First-principles data

Ga2Al2P3As in Amm2; PET-OMAD-S+D3(BJ) (machine-learned potential); V/N: 20.3 Å3/atom
PbTh in Pm-3m, cubic; r²SCAN; V/N: 30.4 Å3/atom [experiment: PbTh (I41/amd): volume 29.15 Å³/atom (diffraction)]
ordered Sn0.125Si0.875 in P-43m, cubic, +1.5% uniaxial strain along [110]; r²SCAN; crystal density: 2.991 g cm⁻³; average distance from each atom to its closest neighbor: 2.399 Å; minimum first-shell distance around Si: 2.380 Å; first-shell Si bond distance (max.): 2.539 Å
C2SiTi in P3m1, trigonal, at 9 GPa; GGA-PBE; lattice parameter a: 3.151 Å; cell length c: 10.51 Å; crystal density: 3.676 g cm⁻³; average distance from each atom to its closest neighbor: 1.919 Å; minimum first-shell distance around C: 1.871 Å; first-shell C bond distance (max.): 2.059 Å
AgAsClIn in P3m1, trigonal, +1% biaxial strain in the (0001) plane; BLYP; V/N: 31.7 Å3/atom
MgO6Sn2Zn in R3, rhombohedral; rigid-ion Morse (force field); arithmetic mean of the Voigt and Reuss shear moduli: 64.31 GPa; E_VRH: 168.7 GPa; elastic stiffness constant C11: 288.2 GPa; elastic stiffness constant C12: 115.1 GPa; elastic stiffness constant C13: 81.42 GPa; elastic stiffness constant C33: 228.0 GPa
Ag4BaLa in F-43m, cubic; PET-MAD-S 1.6 (machine-learned potential); V/N: 24.2 Å3/atom
GeN8Si4Zr in I-4, tetragonal, -1.6% biaxial strain in the (001) plane; r²SCAN; me*: 0.49 m₀
NbO4V in Pc, monoclinic; GGA-PBE; density of electronic states g(E) within roughly 0.4 eV on either side of the Fermi level: 0.373 states/eV per atom; spin polarization near the Fermi level: 82.54 %; highest spin moment of any atom: 1.692 Bohr magnetons
Sr2HfTaO6 in I4/m; MACE-MPA-0 (machine-learned potential); lowest Γ-point phonon frequency excluding acoustic modes (imaginary reported as negative): -44.82 cm^-1
hexagonal close-packed Pt; WC+SOC; calculated electronic band gap: 0.00 eV [experiment: Pt (phase not stated): band gap 0 eV (a metal, no gap)]
CaSe4Y2 in Fd-3m, cubic; MACE-MPA-0 (machine-learned potential) (remark: without LO-TO splitting); highest-frequency Γ mode without LO–TO splitting: 206 cm^-1
PtW2 in Fm-3m, cubic, on the lattice of W2Ni; PBEsol+SOC; density of electronic states g(E) within roughly 0.2 eV on either side of the Fermi level: 0.949 states/eV per atom; Fermi velocity averaged over the Fermi surface: 5.082 10⁵ m/s
HfTiBr8 in P2, on the lattice of HfTiCl8; LDA; calculated direct gap Eg,dir: 1.594 eV
LiMgMn3O8Zn in R3m, rhombohedral; SevenNet-l3i5 (machine-learned potential); V/N: 10.7 Å3/atom
LiRbSe in F-43m, cubic; GW (G₀W₀@PBE); calculated direct gap Eg,dir: 3.547 eV
ordered Mg0.4Zn0.6O in Imm2, orthorhombic; GGA-PBEsol; me*: 0.24 m₀
AgNdO2 in I41/amd, tetragonal; HSE06; highest spin moment of any atom: 2.900 Bohr magnetons
AlMnNi in P63/mmc, hexagonal, +1% uniaxial strain along [1-100]; PET-OMat-S (machine-learned potential); V/N: 12.6 Å3/atom
ordered In0.2Al0.8P in R3m, rhombohedral, -1% uniaxial strain along [0001]; GGA-PBE; lowest Γ-point phonon frequency excluding acoustic modes (imaginary reported as negative): 53.18 cm^-1; mean high-frequency relative permittivity: 8.581; long-wavelength refractive index n∞ averaged over polarisation directions: 2.929
rock-salt CsCl in Fm-3m, at 3 GPa; r²SCAN (remark: without LO-TO splitting); highest-frequency Γ mode without LO–TO splitting: 139 cm^-1 [experiment: CsCl (Pm-3m): highest zone-centre phonon 101 cm⁻¹ (film, far-infrared transmission)]
B2 HfRu; revPBE; density of electronic states g(E) within roughly 0.2 eV on either side of the Fermi level: 0.224 states/eV per atom; Fermi velocity averaged over the Fermi surface: 5.991 10⁵ m/s
Cu3Mn2Ni3 in P4mm, tetragonal; PET-OMat-S (machine-learned potential); bulk modulus B: 146 GPa
LaScO3 in P21/m; MACE-MPA-0 (machine-learned potential); E_f: -3.64 eV per atom
AlNi in C2/m, monoclinic, -2% biaxial strain in the (010) plane; GGA-PBEsol; V/N: 12.0 Å3/atom [experiment: unstrained AlNi (Pm-3m): volume 11.96 Å³/atom (diffraction)]
CaZnZr2O6 in P4/mmm; MACE-MPA-0 (machine-learned potential); lowest Γ-point phonon frequency excluding acoustic modes (imaginary reported as negative): -184.7 cm^-1
rock-salt InN in Fm-3m; GGA-PBEsol; arithmetic mean of the Voigt and Reuss shear moduli: 106.8 GPa; E_VRH: 265.8 GPa; elastic stiffness constant C11: 288.6 GPa; elastic stiffness constant C12: 115.4 GPa; elastic stiffness constant C44: 122.9 GPa; Hill-averaged Poisson ratio: 0.244
δ′-NTi2; PET-MAD-S 1.6 (machine-learned potential); V/N: 12.6 Å3/atom [experiment: volume 12.58 Å³/atom (diffraction)]
SiGe in Pmma; GFN1-xTB (tight binding) (remark: without LO-TO splitting); highest-frequency Γ mode without LO–TO splitting: 434 cm^-1 [experiment: Si0.5Ge0.5 (diamond-type random alloy, Fd-3m): highest zone-centre phonon 490 cm⁻¹ (film, 300 K, Raman scattering)]
TeZn, -2% biaxial strain in the (110) plane; PBE0@PBE; calculated electronic band gap: 2.63 eV [experiment: unstrained TeZn (cubic, F-43m): band gap 2.26 eV (300 K)]
ordered Ge0.75Sn0.25 in P63mc, hexagonal; GGA-PBE; V/N: 26.9 Å3/atom
CeCo2LaSi2 in P4mm, tetragonal, +1% biaxial strain in the (001) plane; GGA-PBE; highest spin moment of any atom: 0.508 Bohr magnetons